DFT results

compound & symmetry & case & functional & remark & result & experiment \\
\hline
ruthenium & - & biaxial ε$_{∥}$ = -3.6%, (11$\bar{2}$0) plane & r²SCAN & without LO-TO splitting & ω$_{max}$(Γ) 320 cm⁻¹ & - \\
tetragonal SnHfO$_{4}$ & P4/mmm & - & GLLB-SC & - & harmonic average of the effective mass of holes over crystal directions 1.018 m_0 & - \\
InScO3 & P63/mmc & -1% biaxial strain in the (0001) plane & MACE-MPA-0 (machine-learned potential) & - & average volume per atom 13 Å^3/atom & - \\
hexagonal Pd$_{2}$SeTe & P$\bar{6}$m2 & biaxial ε$_{∥}$ = +1%, (0001) plane & PET-MAD-S 1.6 (machine-learned potential) & - & average volume per atom 20 Å^3/atom & - \\
cubic SnAg$_{4}$Mg & F$\bar{4}$3m & - & PBEsol & - & theoretical band gap 0.0 eV & - \\
monoclinic InScYN$_{3}$ & C2/m & - & r²SCAN & - & electron band mass 0.44 m_0 & - \\
rhombohedral NbCo$_{3}$Li$_{2}$O$_{8}$ & R$\bar{3}$m & [1$\bar{1}$00] axis strained uniaxially by -1% & PBE & - & average volume per atom 10 Å^3/atom & - \\
trigonal MoWC & P3m1 & [1$\bar{1}$00] axis strained uniaxially by -1.5% & PBEsol & - & mean transverse normal strain 0.382 % & - \\
collinsite (MgCa$_{2}$H$_{4}$P$_{2}$O$_{10}$) & - & biaxial ε$_{∥}$ = +2%, (001) plane & PBEsol & - & electron band mass 0.47 m_0 & - \\
monoclinic lithium metaborate & - & under 6 GPa pressure & PET-OMAD-S (machine-learned potential) & - & average volume per atom 8 Å^3/atom & LiBO2 (P21/c) at ambient pressure: volume 9.26 Å³/atom (diffraction) \\
andalusite (Al$_{2}$SiO$_{5}$) & - & - & mBJ & doubtful & harmonic average of the effective mass of holes over crystal directions 3.760 m_0 & - \\
W3NbC4 & P4/mmm & - & MACE-MPA-0 (machine-learned potential) & - & minimum optical phonon frequency ω$_{min}$ at the Γ point (imaginary modes negative) -92.45 cm⁻¹ & - \\
cubic STO & Pm$\bar{3}$m & [001] axis strained uniaxially by +2% & PET-OMAD-S (machine-learned potential) & - & average volume per atom 12 Å^3/atom & unstrained SrTiO3 (Pm-3m): volume 11.85 Å³/atom (diffraction) \\
CoPtPdMn & Pmmm & -2.4% uniaxial strain along [010], other dimensions held & PBE & - & N(E) within ~0.4 eV of E$_{F}$ 1.016 states/eV per atom; largest atomic spin magnetic moment 3.476 μB; E$_{strain}$ 6.329 meV/atom; uniaxial stress σ (positive in tension) -6.201 GPa & - \\
CsReN2F2 & C2/c & -2% uniaxial strain along [100] & PBEsol & - & maximum distance from N to its first-shell neighbors 1.743 Å; mean transverse normal strain 0.495 % & - \\
RuNiSi2 & P21 & +1.6% biaxial strain in the (100) plane & LDA & - & average volume per atom 12 Å^3/atom & - \\